LiInPb2O6 (R3, No. 146)
functional: DD-RSH-CAM
calculated largest gap near E_F: 2.241 eV
calculated highest occupied to lowest unoccupied eigenvalue gap: 2.241 eV

CaMg2AsBi (P3m1, No. 156), substitutional tin on the bismuth site (SnBi), substituted fraction x = 1/9
functional: r2SCAN+SOC
calculated largest gap near E_F: 0.548 eV
calculated highest occupied to lowest unoccupied eigenvalue gap: 0.000 eV

TiSi3O8 (P3, No. 143), neutral vacant oxygen site (VO) (site 1 of 4), supercell of 36 atoms
functional: hybrid DFT (HSE06)
calculated largest gap near E_F: 5.472 eV
calculated highest occupied to lowest unoccupied eigenvalue gap: 5.472 eV

bixbyite Gd2O3, substitutional strontium on the gadolinium site (SrGd) (site 1 of 2), substituted fraction x = 1/16
functional: hybrid DFT (HSE06)
calculated largest gap near E_F: 5.066 eV
calculated highest occupied to lowest unoccupied eigenvalue gap: 0.000 eV
total spin magnetic moment of the cell: 104 μ_B
largest on-site spin moment: 6.843 μ_B
expt.: undoped Gd2O3 (Ia-3): band gap = 5.4 eV (at an unstated temperature)

HfS2Cl2, Te substituting for Cl in a sheet, 1 in 12
functional: HSE03
calculated largest gap near E_F: 1.386 eV
calculated highest occupied to lowest unoccupied eigenvalue gap: 1.386 eV
total spin magnetic moment of the cell: 1 μ_B
largest on-site spin moment: 0.585 μ_B

Cd5ZnS2Se4 (Cm, No. 8), substitutional antimony on the selenium site (SbSe) (site 3 of 4), substituted fraction x = 1/12
functional: hybrid DFT (HSE06)
calculated largest gap near E_F: 0.920 eV
calculated highest occupied to lowest unoccupied eigenvalue gap: 0.000 eV

Rb2Co2NiS4 (Fmmm, No. 69)
functional: vdW-DF2
calculated largest gap near E_F: 0.215 eV
calculated highest occupied to lowest unoccupied eigenvalue gap: 0.215 eV

PtSe2, 2D form
functional: vdW-DF3-opt1
calculated largest gap near E_F: 1.328 eV
calculated highest occupied to lowest unoccupied eigenvalue gap: 1.328 eV

tetragonal SrTiO3 (I4/mcm), neutral Sr-on-Ti antisite, 40-atom cell
functional: DD-r2SCANH
remark: doubtful
calculated largest gap near E_F: 2.727 eV
expt.: undoped SrTiO3 (perovskite, I4/mcm): band gap = 3.26 eV (single crystal, 3 K, optical absorption)

InGa5P6 (P-4m2, No. 115), neutral vacant gallium site (VGa) (site 1 of 3), supercell of 24 atoms
functional: hybrid DFT (HSE06)
calculated largest gap near E_F: 1.837 eV
calculated highest occupied to lowest unoccupied eigenvalue gap: 0.000 eV

Ge2MgSb7Te14 (Pm, No. 6), short dopant–dopant distance
functional: DFT-LDA
calculated largest gap near E_F: 0.368 eV
calculated highest occupied to lowest unoccupied eigenvalue gap: 0.000 eV

RbMg4Sb3 (P4/mmm, No. 123), neutral vacant antimony site (VSb) (8-fold site), supercell of 32 atoms
functional: PBEsol+D3(BJ)
remark: doubtful: the moment doesn't fit the electron count, so bands are partly filled on this k-mesh
calculated largest gap near E_F: 0.304 eV
calculated highest occupied to lowest unoccupied eigenvalue gap: 0.000 eV

GaAl3PSb3 (Pm, No. 6)
functional: DFT (r2SCAN)
calculated largest gap near E_F: 0.709 eV
calculated highest occupied to lowest unoccupied eigenvalue gap: 0.709 eV

CaMg2AsSb (P3m1, No. 156), neutral magnesium interstitial (Mg_{i}), supercell of 45 atoms
functional: TM
calculated largest gap near E_F: 0.534 eV
calculated highest occupied to lowest unoccupied eigenvalue gap: 0.118 eV

KGaPH (P3m1), As substituting for P, 16.7% As
functional: HLE17
calculated largest gap near E_F: 2.005 eV
calculated highest occupied to lowest unoccupied eigenvalue gap: 2.005 eV

Mg3In2Ge3N8 (P-4)
functional: r2SCAN+D3(BJ)-ATM
calculated largest gap near E_F: 1.900 eV
calculated highest occupied to lowest unoccupied eigenvalue gap: 1.900 eV